{"formula": "orthorhombic Sc2InAlN4", "sg": "Cmmm", "xc": "PET-OMat-S (machine-learned potential)", "remark": "without LO-TO splitting", "top optical phonon [cm-1]": 643}
{"formula": "MgZn13", "sg": "Fm-3c", "xc": "SevenNet-l3i5 (machine-learned potential)", "remark": "without LO-TO splitting", "top optical phonon [cm-1]": 202}
{"formula": "cubic ZnTe", "case": "-4.5% uniaxial strain along [110]", "lab value": "unstrained ZnTe (zinc blende, F-43m): highest zone-centre phonon = 177 cm⁻¹ (single crystal, 300 K, off-resonance Raman)", "xc": "DFT (PBEsol)", "remark": "without LO-TO splitting", "top optical phonon [cm-1]": 190}
{"formula": "orthorhombic InAu3O2", "sg": "Pmma", "xc": "MACE-MPA-0 (machine-learned potential)", "remark": "without LO-TO splitting", "top optical phonon [cm-1]": 480}
{"formula": "FeAu2CdZn4", "sg": "R-3m", "xc": "PET-OMat-S (machine-learned potential)", "remark": "without LO-TO splitting", "top optical phonon [cm-1]": 187}
{"formula": "tetragonal InAlPSb", "sg": "P-4m2", "case": "-3% uniaxial strain along [100], other dimensions held", "xc": "DFT (PBEsol)", "remark": "without LO-TO splitting", "top optical phonon [cm-1]": 383}
{"formula": "trigonal ZrTe2", "sg": "P-3m1", "case": "+1% biaxial strain in the (0001) plane", "xc": "PBE+D3(BJ)", "remark": "without LO-TO splitting", "top optical phonon [cm-1]": 223}
{"formula": "orthorhombic InGaAsBi", "sg": "Pmm2", "xc": "DFT (PBE)", "remark": "doubtful: differences from other cells or methods may come from unequal k-meshes, smearings or other settings; without LO-TO splitting", "top optical phonon [cm-1]": 199}
{"formula": "rhombohedral As2Sb2SeTe5", "sg": "R3m", "xc": "SevenNet-0+D3(BJ) (machine-learned potential)", "remark": "without LO-TO splitting", "top optical phonon [cm-1]": 189}
{"formula": "half-Heusler ScAuSn", "case": "+3% uniaxial strain along [001], other dimensions held", "xc": "CHGNet 0.3.0+D3(BJ) (machine-learned potential)", "remark": "without LO-TO splitting", "top optical phonon [cm-1]": 113}
{"formula": "orthorhombic Sr2ZrSnO6", "sg": "Pmm2", "xc": "MACE-MPA-0 (machine-learned potential)", "remark": "without LO-TO splitting", "top optical phonon [cm-1]": 734}
{"formula": "In4SbAs3", "sg": "P-43m", "xc": "DFT (PBE)", "remark": "doubtful; without LO-TO splitting", "top optical phonon [cm-1]": 190}